Computed values

With PBEsol, we obtain for BaSc2HfO6 [I-42m, No. 121] a mean atomic volume of 12.6 Å³ per atom.

With PBEsol, we obtain for Sn4S5Se3 [Cm, No. 8] (uniaxially strained by +1.6% along [100], zero transverse strain) a strain energy per atom of 1.374 meV atom⁻¹ and a longitudinal stress in uniaxial tension (+) or compression (−) of 1.177 GPa.

Calculations on a freestanding sheet of Pt3SeS5 (in-plane εxx = εyy = +0.75%) with PBEsol (remark: doubtful) yield a conduction band minimum below the vacuum level of 4.70 eV.

With PBEsol, we obtain for Fe2Co3Ni3 [Fmmm, No. 69] (uniaxially strained by -1.5% along [010]) a net spin moment of 1.48 μ_B/atom.

With PBE+D3(BJ), we obtain for AuInCl4 [C2/m] (at 0.5 GPa) a cell parameter a of 11.51 angstrom, a b-axis lattice constant of 3.790 angstrom, a lattice parameter c of 6.955 angstrom, a density ρ of 5.046 g/cm^3, an average nearest-neighbor distance of 2.561 angstrom and a shortest bond length from Au to its first coordination sphere of 2.673 angstrom.

Calculations on TiGe3O8 [C2/m, No. 12] (+2% biaxial strain parallel to (010), zero out-of-plane strain) with PBE yield a calculated minimum vertical band gap of 1.832 eV.

Calculations on AlB2-type YB2 [P6/mmm] (-0.75% uniaxial strain along [1-100]) with PET-OMAD-S (machine-learned potential) yield a strain energy per atom of 0.697 meV atom⁻¹ and a longitudinal stress in uniaxial tension (+) or compression (−) of -2.448 GPa.

Experiment gives unstrained PbTiO3 (tetragonal perovskite, P4mm) a highest zone-centre phonon of 626.8 cm⁻¹ (ceramic, 300 K, unpolarised Raman). Calculations on tetragonal PbTiO3 ((001)-plane biaxial strain: +2%) with PBEsol (remark: doubtful; without LO-TO splitting) yield a maximum zone-center phonon frequency (no LO-TO splitting) of 609 cm-1.

Experiment gives unstrained LiZnNbO4 (spinel, P4122) a = 6.082, c = 8.403 Å. Calculations on LiZnNbO4 [P4_122, No. 91] ((100)-plane biaxial strain: +1%) with PBEsol yield a lattice parameter c of 8.431 angstrom, a density ρ of 4.901 g/cm^3, an average nearest-neighbor distance of 1.935 angstrom, a shortest bond length from Zn to its first coordination sphere of 1.959 angstrom, a largest Zn–ligand distance in the first coordination shell of 1.980 angstrom and a lattice strain Δd/d0 of the (100) planes of -0.779 %.

Calculations on SnSi7 [P-43m, No. 215] ((001)-plane biaxial strain: +1%) with PBE yield a density ρ of 2.927 g/cm^3, an average nearest-neighbor distance of 2.422 angstrom, a shortest bond length from Sn to its first coordination sphere of 2.556 angstrom, a largest Sn–ligand distance in the first coordination shell of 2.556 angstrom and a lattice strain Δd/d0 of the (001) planes of -0.771 %.

With PBE, we obtain for TaAl [P4/mmm, No. 123] (in the unit cell of VAl) (remark: doubtful) a mean carrier speed at the Fermi energy of 5.868 10⁵ m/s.

Calculations on CuBiSe2 [P3m1, No. 156] with PBE yield a DOS within ~0.2 eV of EF of 0.430 states/eV per atom.

With r2SCAN, we obtain for SiGe3 [P3m1] a density ρ of 4.637 g/cm^3, an average nearest-neighbor distance of 2.418 angstrom, a cell parameter a of 3.948 angstrom, a lattice parameter c of 6.525 angstrom and a ⟨dNN⟩ (Si site, 4-fold coordination) of 2.413 angstrom.

Calculations on Ba3TaTi2O9 [Cmmm, No. 65] (uniaxially strained by +1% along [001]) with PBEsol yield a largest Ti–ligand distance in the first coordination shell of 2.038 angstrom and an average transverse strain of -0.246 %.

Calculations on Na2MgSi2O6 [R-3] with MACE-MPA-0 (machine-learned potential) yield a Voigt–Reuss–Hill shear modulus of 32.39 GPa, a Young's modulus (Voigt–Reuss–Hill average) of 81.40 GPa, a single-crystal elastic constant C11 of 136.7 GPa, a single-crystal elastic constant C12 of 32.31 GPa, a single-crystal elastic constant C13 of 14.51 GPa and a single-crystal elastic constant C33 of 111.2 GPa.

With PBE, we obtain for YZnTlC2 [P-4m2, No. 115] (remark: doubtful) a DOS within ~0.2 eV of EF of 0.385 states/eV per atom.